Computed values

With DFT-LDA, we obtain for monoclinic SnPbGe2Se4 (space group #6) an atomic volume of 23.7 Å3/atom.
With rigid-ion Morse (force field), we obtain for cubic Ba2ZrSnO6 (space group #225) an atomic volume of 14.4 Å3/atom.
Calculations on monoclinic Cu2AlInSn2O8 (space group #12) with DFT-LDA yield an atomic volume of 11.6 Å3/atom.
Calculations on rhombohedral K2Ba3Sr2Ca (space group #160) with PET-OMAD-S (machine-learned potential) yield an atomic volume of 57.2 Å3/atom.
Calculations on rhombohedral ScZnAlO4 (space group #160) with DFT-LDA yield an atomic volume of 10.5 Å3/atom.
With MACE-MPA-0 (machine-learned potential), we obtain for orthorhombic Sn2GeSiO8 (space group #35) an atomic volume of 10.6 Å3/atom.
With DFT-LDA, we obtain for HfZrO4 (space group P21) an atomic volume of 11.2 Å3/atom.
In the lab, WS2 (R3m) shows a volume of 17.74 Å³/atom (diffraction). Calculations on 3R-WS2 (space group R3m) with rev-vdW-DF2 yield an atomic volume of 18.1 Å3/atom.
With DFT (PBE), we obtain for hexagonal TiAl (space group #187) an atomic volume of 16.7 Å3/atom.
Calculations on orthorhombic NbW6 (space group #69) with GFN1-xTB (tight binding) yield an atomic volume of 16.9 Å3/atom.
When Cu (Fm-3m) is measured, the volume is 11.81 Å³/atom (diffraction). Calculations on Cu (space group Fm-3m) with revPBE yield an atomic volume of 12.2 Å3/atom.
With DFT-LDA, we obtain for BaCaPt3O8 (space group R3m) an atomic volume of 13.9 Å3/atom.